At the r²SCAN+U level, CrTi(BO3)2 (R-3) shows a mean atomic volume of 9.1 A^3/atom. Experiment gives Al2O3 (R-3c) a volume of 8.47 Å³/atom (diffraction). According to DFT (r2SCAN), aluminum(III) oxide (R-3) has a mean atomic volume of 9.9 A^3/atom. According to r²SCANh, La7Cu8GaO16 (C2/m) has a mean atomic volume of 17.0 A^3/atom. According to r²SCAN+rVV10, Cu3Ga4Se8 (P1) has a mean atomic volume of 22.2 A^3/atom. According to DFT (r2SCAN), barium magnesium orthosilicate (P63) has a mean atomic volume of 15.0 A^3/atom. According to DFT (r2SCAN), Mg2CdZnS4 (I-42m) has a mean atomic volume of 22.4 A^3/atom. According to DFT (r2SCAN), LaCdAsO (R-3m) has a mean atomic volume of 21.5 A^3/atom. According to DFT (r2SCAN), Cu2CdGeSe2S2 (C2) has a mean atomic volume of 21.4 A^3/atom.